First-principles data

## cubic BeAl7 in Fm-3m, No. 225
r²SCAN results
volume per atom: 15 Å^3/atom

## tetragonal Sm2CdGe2 in P4/mbm, No. 127
r²SCAN results
volume per atom: 24 Å^3/atom

## hexagonal CsV3O6(SeO3)2 in P6_3, No. 173
r²SCAN results
volume per atom: 14 Å^3/atom
lab value: volume 14.33 Å³/atom (298 K, diffraction)

## hexagonal ScVN2 in P6_3/mmc, No. 194
r2SCAN+rVV10 results
volume per atom: 10 Å^3/atom

## rhombohedral Th6Pd5Au3 in R3, No. 146
r²SCAN results
volume per atom: 23 Å^3/atom

## tetragonal Sr2AlSbO6 in I4/m, No. 87
HSE06 results
volume per atom: 12 Å^3/atom

## CsCaP in P4/nmm
r2SCAN+rVV10 results
volume per atom: 34 Å^3/atom

## rhombohedral Lu4Nb2O11 in R32, No. 155
r²SCAN results
volume per atom: 14 Å^3/atom

## rhombohedral Ca7SCl12 in R-3, No. 148
r²SCAN results
volume per atom: 29 Å^3/atom

## Mg4Sb2O9 in P-3c1
r²SCAN results
volume per atom: 11 Å^3/atom

## orthorhombic GeBrF7 in Amm2, No. 38
r2SCAN+rVV10 results
volume per atom: 15 Å^3/atom

## tetragonal Pb2ZrTiO6 in P4mm, No. 99
r²SCAN results
volume per atom: 14 Å^3/atom

## orthorhombic KOCN in Ima2, No. 46
r²SCAN results
volume per atom: 16 Å^3/atom

## cubic LiMgRhSn in F-43m, No. 216
r²SCAN results
volume per atom: 16 Å^3/atom

## Ba5Te4I4Cl2 in P4/n
r2SCAN+rVV10 results
volume per atom: 38 Å^3/atom

## hexagonal Ba(OH)Cl in P6_3mc, No. 186
r2SCAN+rVV10 results
volume per atom: 22 Å^3/atom

## orthorhombic BaNb2O6 in Pbcn, No. 60
r2SCAN+rVV10 results
volume per atom: 14 Å^3/atom
lab value: BaNb2O6 (P21/c): volume 13.86 Å³/atom (diffraction)

## orthorhombic LiSrSn2 in Cmcm, No. 63
r²SCAN results
volume per atom: 27 Å^3/atom

## orthorhombic AgAlGe in Ama2, No. 40
PBEsol results
volume per atom: 17 Å^3/atom

## alpha-LiAlH4
r2SCAN+rVV10 results
volume per atom: 11 Å^3/atom
lab value: volume 11.47 Å³/atom (diffraction)

## orthorhombic TcP in Pnma, No. 62
r²SCAN results
volume per atom: 14 Å^3/atom

## triclinic Sb3AsO6 in P-1, No. 2
r²SCAN results
volume per atom: 18 Å^3/atom

## AgSnBSe4 in I-4
r2SCAN+rVV10 results
volume per atom: 25 Å^3/atom

## tetragonal TlNbO3 in P4mm, No. 99
vdW-DF-cx results
volume per atom: 14 Å^3/atom

## tetragonal ThCoB in P4/nmm, No. 129
r²SCAN results
volume per atom: 16 Å^3/atom

## tetragonal LaRe2Si2 in I4/mmm, No. 139
r²SCAN results
volume per atom: 18 Å^3/atom
lab value: LaRe2Si2 (Imma): volume 18.08 Å³/atom (diffraction)

## Nb2In7C in R-3m
r²SCAN results
volume per atom: 22 Å^3/atom

## Y2GeI2 in R-3m
HSE06+D3 results
volume per atom: 31 Å^3/atom

## TaOCl2 in C2/m
r2SCAN+rVV10 results
volume per atom: 20 Å^3/atom

## hexagonal Dy2CuAs2 in P6_3/mmc, No. 194
r²SCAN results
volume per atom: 21 Å^3/atom

## TlHCl2 in I4/mcm
r2SCAN+rVV10 results
volume per atom: 24 Å^3/atom

## hexagonal NaGeN in P6_3mc, No. 186
HSE06 results
volume per atom: 14 Å^3/atom